First-principles data

crystal, space group, system, theory, result, experiment
Rb7NbBi2Sb2, No. 4, -, r2SCAN+rVV10, volume 43 Å^3/atom, -
Zr3SnO8, No. 7, -, HSE06, ΔH_f -3.1 eV atom⁻¹, -
Sr2Nb5O9, No. 123, -, "r2SCAN, with independent particles", "k (film, λ = 365 nm) 1.27; Re(ñ) of the film at 365 nm 1.99", -
(111) Zr4Si7 surface, No. 115, -, r²SCAN, electron work function 4.1 eV, -
zincblende Ge0.5Si0.5, -, -, "PBEsol, with HSE06's band energies", ambipolar carrier mobility 1073 cm²/Vs, -
In5AsSe6, No. 5, -, r2SCAN+rVV10, ρ_calc 5.37 g cm⁻³; decomposition energy (negative if stable) 15 meV/atom; cohesive energy (E_coh) 3.32 eV atom⁻¹, -
Ba6Mg12Bi11Sb, P31m, -, r²SCAN, ΔH_f -0.8 eV atom⁻¹, -
Ge2As2Te5, P-3m1, -, rev-vdW-DF2, ρ_calc 6.25 g cm⁻³; decomposition energy (negative if stable) 7 meV/atom, "density 6.3 g/cm³ (trigonal, X-ray density)"
CsYMnSe3, Cmcm, -, HSE06, theoretical smallest valence-to-conduction band separation at the same k-point 3.03 eV, -
Ga5P3Se3, No. 25, -, r2SCAN+rVV10, theoretical energy gap 1.1 eV, -
(210) CuAu-ordered Ga0.5Al0.5As surface, No. 115, -, r²SCAN, specific surface energy 1.0 J m⁻², -
Ni5O8, P2/m, -, r2SCAN+U, theoretical energy gap 1.1 eV, -
Ag10In6P7, No. 115, -, r²SCAN, ΔH_f -0.1 eV atom⁻¹, -
Ac4IrCSeI, C2/m, -, r²SCAN, ΔH_f -1.2 eV atom⁻¹, -
lutetium borate (LuBO3), No. 176, (11-21) slab, r²SCAN, specific surface energy 1.3 J m⁻², -
Ba3LaO4, No. 12, -, r²SCAN, net magnetic moment μ 0.0 μB per atom, -
MgGe2B12, No. 62, -, r2SCAN+rVV10, ΔH_f -0.1 eV atom⁻¹, -
Ba3Sr3Au4Al4O10, R3, -, r²SCAN, shear elastic modulus 36 GPa; tensile modulus 94 GPa, -
LaRuIrB2, No. 22, -, "Meep, on r2SCAN", extinction ratio of the wire grid at 365 nm 33.6 dB; wire-grid transmission for the passed polarisation at 365 nm 64 %, -
CaNiCo2O6, Cmcm, -, Boltzmann equation in r2SCAN+rVV10, "fraction of the phonon thermal conductivity carried by interband tunneling at 300 K (r2SCAN BTE) 0.86 %; κ_L,max/κ_L,min at 300 K (r2SCAN, BTE) 5.52; smallest eigenvalue of the κ_L tensor at 300 K (r2SCAN-BTE) 9.40 W/m·K; r2SCAN Boltzmann-equation mean phonon linewidth relative to frequency at 300 K 0.44 %; mean phonon thermal conductivity κ_ph at 300 K calculated using r2SCAN with van der Waals corrections 36.1 W/m·K", -
Sm3InS, Pnma, -, "Meep, on r2SCAN", extinction ratio of the wire grid at 365 nm 18.1 dB; wire-grid transmission for the passed polarisation at 365 nm 65 %, -
Ca2AgCuO4, No. 64, -, "r2SCAN with independent particles and HSE06's gap, at long wavelengths", IPA birefringence Δn(0) in the static limit 1.758; index of refraction n(λ → ∞) at the independent-particle level 3.11, -
Sr3LuBi3, No. 198, "temperature: 600, bands: hse06, carriers: electrons, doping: 19", "AMSET without the carriers' screening of phonons (r2SCAN's bands fitted to HSE06's, with spin-orbit coupling)", "S (AMSET, n_e = 10¹⁹ cm⁻³, T = 600 K) -457 μV/K; n-type PF_max at 600 K calculated with AMSET 7.4 μW/(cm K²); AMSET power factor at 600 K and optimal electron doping along the most favourable axis 7.4 μW/(cm K²); AMSET n-type PF_best/PF_worst at 600 K and the optimal doping for the best axis 1.0; maximum n-type thermoelectric figure of merit at 600 K for an assumed κ_L 0.40", -
CaLaY2Te4, No. 123, -, PBEsol, bulk modulus B_0 60 GPa, -
CuAu-ordered CuInS2, P-4m2, -, r²SCAN, ΔH_f -0.6 eV atom⁻¹, CuInS2 (I-42d): formation enthalpy -221.7 kJ/mol
MgGa2SiP4, I-42m, (110) surface, r²SCAN, specific surface energy 0.9 J m⁻², -
Bi2RuTe4, No. 166, -, r2SCAN+rVV10, net magnetic moment μ 0.0 μB per atom, -
(0001) hexagonal GST surface, -, -, r2SCAN+D4, ionization energy 5.1 eV, -
CsCuO2, No. 63, -, r2SCAN+U, ΔH_f -1.1 eV atom⁻¹, -
Si15As11, No. 10, -, r²SCAN, shear elastic modulus 18 GPa; tensile modulus 42 GPa, -
ZnGe7As2, No. 119, -, r²SCAN, ρ_calc 5.28 g cm⁻³; decomposition energy (negative if stable) 15 meV/atom; cohesive energy (E_coh) 3.51 eV atom⁻¹, -
(100) MgAuSb surface, No. 120, -, r2SCAN+rVV10, specific surface energy 0.7 J m⁻², -